Calculated properties

When BaPb2Te3 (P-3m1) (-1% biaxial strain in the (0001) plane) is calculated with rMS-RPBEl, the hole effective mass (harmonic mean over directions) is 0.314 m_0, the strain energy Es is 1.250 meV/atom and the average in-plane stress (tensile positive) is -0.492 GPa.

We ran PBEsol on full-Heusler VCo₂Sn and found that its mean density of states in a window of roughly ±0.2 eV centred on EF is 1.158 states/eV per atom, its average band velocity magnitude at EF is 1.510 10⁵ m/s, its spin polarization near the Fermi level is 50.39 %, its GH is 71.95 GPa, its Hill-averaged Young's modulus is 192.5 GPa and its single-crystal elastic constant C11 is 251.7 GPa.

When C₁₀H₁₀F₄N₂Pt (C2/m) is calculated with GW (G0W0@HSE06), the theoretical smallest direct gap is 3.456 eV.

When In₄N₃P (Cm) is calculated with WC (remark: doubtful: it includes the strain energy of another functional's geometry), the enthalpy of formation is -0.07 eV atom⁻¹.

When HfZr2VN4 (Cm) is calculated with PBEsol, the volume per atom is 10.9 Å^3/atom.

We ran HSE06 on Pb₂Zn₂Se₃Te (C2) and found that its CBM effective mass is 0.43 m_0.

We ran vdW-DF-C09 on Mg₅AgIn (P4/mmm) and found that its frequency of the lowest Γ-point optical mode (negative values denote imaginary frequencies) is 88.51 cm^-1.

We ran HSE06 on ZnNbVO₆ (Cm) (-2% uniaxial strain along [100]) and found that its theoretical energy band gap is 3.98 eV.

We ran vdW-DF-cx on Y₃Ni₄Ge₄ (Immm) (remark: doubtful: it includes the strain energy of another functional's geometry) and found that its enthalpy of formation is -0.80 eV atom⁻¹.

When Hf₂W₇ (P-3m1) is calculated with PBEsol, the mean density of states in a window of roughly ±0.2 eV centred on EF is 0.667 states/eV per atom.

When BaTi₂GaO₆ (Cm) is calculated with SevenNet-l3i5 (machine-learned potential), the frequency of the lowest Γ-point optical mode (negative values denote imaginary frequencies) is 93.91 cm^-1.

When Pb4Fe3O8Cl (P4/mmm) (at 3 GPa) is calculated with AM05, the mean density of states in a window of roughly ±0.4 eV centred on EF is 0.431 states/eV per atom, the spin polarization near the Fermi level is -50.16 % and the largest single-site spin moment (m_max) is 3.598 μB. In experiments on Pb4Fe3O8Cl (P4/mmm), the ordered moment is 3.94 μB (for Fe, at 10 K, by neutron diffraction, on a powder).

We ran vdW-DF on Zr₃SiO₈ (I-42m) and found that its hole effective mass (harmonic mean over directions) is 2.304 m_0.

We ran PBEsol on Rb2K2Ag2AsP (P1) (P1 order with 67% unlike pairs) and found that its enthalpy of formation is -0.34 eV atom⁻¹.

When Hf₂Co (I4/mcm) (on the lattice of Ta2Co) is calculated with SevenNet-0 (machine-learned potential), the single-crystal elastic constant C44 is 25.24 GPa, the Voigt-Reuss-Hill Poisson ratio ν_VRH is 0.432, the longitudinal sound velocity vl (polycrystalline) is 4.096 km s⁻¹, the vt (polycrystal) is 1.421 km s⁻¹ and the Debye temperature (elastic) is 192.4 K.

When ordered Y₂S₀.₅Se₂.₅ (C2/m) (on the lattice of Sc4SSe5) is calculated with HSE06 (remark: doubtful), the theoretical smallest direct gap is 0.301 eV.

When Nb3TiSi2Sn2 (P-3m1) (P-3m1 order with 5% unlike pairs) is calculated with r2SCAN, the mean density of states in a window of roughly ±0.4 eV centred on EF is 0.479 states/eV per atom and the relative energy E_rel (reference: P3m1 ordering) is -1.389 meV/atom.

When FeS₆F₂ (P-1) (spins alternating (010) planes) is calculated with HSE06, the magnetization M is 0.00 Bohr magnetons per atom.

We ran r2SCAN on TaIr (Pnma) (remark: doubtful) and found that its mean NN distance is 2.647 Å, its lattice constant a is 5.317 Å, its b-axis lattice constant is 4.455 Å and its c-axis length is 5.488 Å.

When C₁₈H₁₀Cl₂N₂O₄ (P2₁/c) is calculated with r2SCAN+rVV10, the volume per atom is 9.8 Å^3/atom. Experiment gives C18H10Cl2N2O4 (P21/c) a volume of 10.73 Å³/atom (305 K, diffraction).

When SnO2 (P21) is calculated with SevenNet-0 (machine-learned potential), the volume per atom is 22.2 Å^3/atom. Measurements on SnO2 (P42/mnm) find a volume of 11.92 Å³/atom (diffraction).

When HfTiMoPd (P4mm) (+3.6% biaxial strain in the (001) plane) is calculated with PBEsol, the volume per atom is 17.1 Å^3/atom.

We ran MS0 on Mn₇Pd₉ (I4/mmm) (remark: doubtful: it includes the strain energy of another functional's geometry) and found that its enthalpy of formation is -0.54 eV atom⁻¹.

When Pb5Sn2Se2Te5 (R3m) (at 3 GPa) is calculated with HSE06, the theoretical energy band gap is 0.55 eV.

We ran PET-OMAD-S (machine-learned potential) on La₃Zn₄Si₂ (P-62m) and found that its frequency of the lowest Γ-point optical mode (negative values denote imaginary frequencies) is 63.69 cm^-1.

We ran TM on CH₄N₂S (P4/nmm) and found that its theoretical smallest direct gap is 4.163 eV.

When Mg₂YAsO₆ (R3) (R3 order with 54% unlike pairs) is calculated with PBEsol, the volume per atom is 10.6 Å^3/atom.

We ran rev-vdW-DF2 on Mg₂Ge₅ZnO₈ (P4mm) and found that its E_onset (α = 10 μm⁻¹) is 2.789 eV, its power reflection coefficient at 589 nm is 22.35 %, its 589 nm refractive index is 2.774, its imaginary part of the refractive index at 589 nm is 0.216, its 193 nm refractive index is 1.915 and its imaginary part of the refractive index at 193 nm is 1.420.

We ran PBEsol on Mg₂Zn₂SiGeO₈ (Cm) and found that its theoretical energy band gap is 2.10 eV.

When Al2Se5 (C2/m) (at 1.5 GPa) is calculated with HSE06+D3, the volume per atom is 23.6 Å^3/atom.

When Ga₄PAsSb₂ (Amm2) (at 1 GPa) is calculated with HSE06, the theoretical smallest direct gap is 0.779 eV and the optical transition energy (median) is 4.464 eV.

When Sr₂NiAg (P6₃/mmc) is calculated with r2SCAN, the volume per atom is 32.9 Å^3/atom.